Calculated properties

With MACE-MPA-0 (machine-learned potential), we obtain for AlInGa4P4As2 [Cm] (+1% biaxial strain in the (100) plane) a V/N of 23.0 Å³/atom. With SevenNet-0 (machine-learned potential), we obtain for Ti3Pb [P63/mmc, hexagonal] (+2.4% biaxial strain in the (0001) plane) a V/N of 19.2 Å³/atom. With DFT (PBE), we obtain for LiIn2 [P-3m1, trigonal] a V/N of 23.1 Å³/atom. Calculations on dihafnium nitride (Hf2N) [P42/mnm, tetragonal] (+1% uniaxial strain along [001]) with CHGNet 0.3.0 (machine-learned potential) yield a V/N of 15.6 Å³/atom. With DFT (PBEsol), we obtain for smithsonite (ZnCO3) [R-3c] (at 10 GPa) a V/N of 8.7 Å³/atom. As measured, ZnCO3 (R-3c) at ambient pressure has a volume of 9.39 Å³/atom (diffraction). Calculations on TiCoNi2Al2 [Amm2, orthorhombic] (at 12 GPa) with r2SCAN meta-GGA yield a V/N of 11.6 Å³/atom. With DFT (PBEsol), we obtain for CdCO [I212121, orthorhombic] (+2% biaxial strain in the (001) plane) a V/N of 17.7 Å³/atom. Calculations on CdZn3S3Se [R3m] (-0.5% uniaxial strain along [0001]) with Stillinger-Weber (force field) yield a V/N of 21.8 Å³/atom. With vdW-DF-cx, we obtain for AuAlO2 [P4/mmm, tetragonal] a V/N of 12.5 Å³/atom. Calculations on CoV2O3F6 [C2] with PBE+U yield a V/N of 13.5 Å³/atom. Calculations on Tl2V3BiO8 [C2/m] with PBE+U yield a V/N of 14.4 Å³/atom. Calculations on ordered CuIn0.5Ga0.5Te2 [I-4, tetragonal] with DFT (PBE) yield a V/N of 30.5 Å³/atom. With rev-vdW-DF2, we obtain for Ge2OF2 [C2/m, monoclinic] (-0.5% biaxial strain in the (001) plane) a V/N of 16.1 Å³/atom. With DFT (PBEsol), we obtain for NiIn2 [P-3m1] a V/N of 18.8 Å³/atom. Calculations on rutile germanium oxide with DFT-LDA yield a V/N of 9.2 Å³/atom. In experiments on it, the volume is 9.26 Å³/atom (diffraction). With DFT (PBE), we obtain for WVO4 [I-4m2] a V/N of 12.2 Å³/atom. Calculations on 24R-SiC [R3m] (-1.2% uniaxial strain along [1-100]) with non-SCC DFTB (tight binding) yield a V/N of 10.4 Å³/atom. As measured, unstrained SiC (24-layer polytype, R3m) has a volume of 10.37 Å³/atom (diffraction). With DFT-LDA, we obtain for ordered Si0.25Ge0.75 [P3m1, trigonal] a V/N of 21.4 Å³/atom. With EAM (force field), we obtain for TiTaMo2 [Imm2, orthorhombic] (+3% biaxial strain in the (100) plane) a V/N of 17.1 Å³/atom. With EAM (force field), we obtain for Ti5Co11 [P4mm] a V/N of 13.0 Å³/atom. With r2SCAN meta-GGA, we obtain for HgScF4 [R-3m] a V/N of 14.1 Å³/atom. Calculations on Ta2Co [I4/mcm, tetragonal] (+1% biaxial strain in the (001) plane) with SevenNet-l3i5 (machine-learned potential) yield a V/N of 15.7 Å³/atom. In experiments on unstrained Ta2Co (I4/mcm), the volume is 15.49 Å³/atom (diffraction). With PBE+U, we obtain for Sr2LaMn3O9 [C2/m, monoclinic] a V/N of 11.8 Å³/atom. With DFT (PBE), we obtain for PtNiGeSi [P21, monoclinic] a V/N of 14.4 Å³/atom.